DFT results

Crystal, Symmetry, Case, experimental value, Theory, Remark, Result
(10-10) Nb2AlC MAX phase surface, -, 13.5 Å thick layer, "bulk Nb2AlC (MAX phase, P63/mmc): band gap 0 eV (a metal, no gap)", DFT (PBE), -, theoretical bandgap 0.0 eV
Ni3In2S2 shandite, -, "Cd atom occupying an In lattice site (6-fold site), substituted fraction x = 1/8", -, DFT (PBE), -, a-axis lattice constant 5.419 angstrom; cell parameter along the c axis 13.72 angstrom; ⟨d⟩ from the doped site to its 6 NNs 2.812 angstrom; relative change in volume per atom -0.066 %
Sn3Si5, P-43m, -, -, DFT (r2SCAN), -, V/N 25 Å³/atom
Mg3MnO4, Pm-3m, "neutral vacant O site (next to 4 Mg and 2 Mn), supercell of 32 atoms", -, DFT (PBEsol), -, total magnetization of the cell 0.001 μB; largest on-site spin moment 4.244 μB
Hf2S2SeTe, P3m1, "Lu atom occupying a Hf lattice site (6-fold site), substituted fraction x = 1/8", -, r2SCAN+D3(BJ), -, energy of substitution -0.3 eV
TiNbO4, Cmmm, "(100) surface, 6.6 Å film", -, DFT (PBEsol), -, surface energy per unit area 0.6 J m-2
ScAl5N6, R3, "S atom occupying a N lattice site (site 4 of 4), substituted fraction x = 1/12", -, PW91, doubtful: it includes the strain energy of another functional's geometry, energy of substitution 2.6 eV
Ga3AlAs4, Amm2, -, "Ga0.75Al0.25As (alloy, F-43m): band gap 1.81 eV (film, 300 K, direct, reflectivity)", PW91, -, theoretical maximum gap around the Fermi energy 0.518 eV; theoretical electronic gap between occupied and empty levels 0.518 eV
tantalum(V) oxide (Ta2O5), Cmmm, "(010) surface, 13.0 Å thick layer", -, PW91, -, ionization potential (IP) 5.4 eV
antifluorite dipotassium telluride, -, "neutral vacant Te site, K-rich environment, 24 atoms per supercell", -, DFT (r2SCAN), -, formation energy 0.6 eV
In3AsSb2, Cm, "Te atom occupying an As lattice site, substituted fraction x = 1/5", -, r2SCAN+rVV10, doubtful, energy of substitution 0.1 eV
LaCu2, P6/mmm, "(11-20) surface, 8.6 Å film", -, DFT (PBEsol), -, density of states within about 0.2 eV of the Fermi energy 0.796 states/eV per atom
TlAlSe2, I4/mcm, -, "a = 8.131, c = 6.325 Å", DFT (PBEsol), -, density 6.419 g/cm3; average nearest-neighbour interatomic distance 2.609 angstrom; a-axis lattice constant 7.981 angstrom; cell parameter along the c axis 6.324 angstrom; mean interatomic distance between aluminum and its 4 nearest neighbouring atoms 2.424 angstrom
lithium gallium disulfide (LiGaS2), P3m1, "neutral vacant Ga site, relative to the pure elements, supercell of 36 atoms", -, DFT (PBEsol), -, formation energy 4.2 eV
(100) CeAgSb2 surface, P4/nmm, 8.7 Å thick layer, -, DFT (PBEsol), -, surface energy per unit area 1.1 J m-2
Y2Sc2In3N7, Imm2, -, -, DFT (PBEsol), -, a-axis lattice constant 3.304 angstrom; lattice constant b 4.718 angstrom; cell parameter along the c axis 22.81 angstrom; density 6.634 g/cm3; average nearest-neighbour interatomic distance 2.295 angstrom; mean interatomic distance between indium and its 6 nearest neighbouring atoms 2.333 angstrom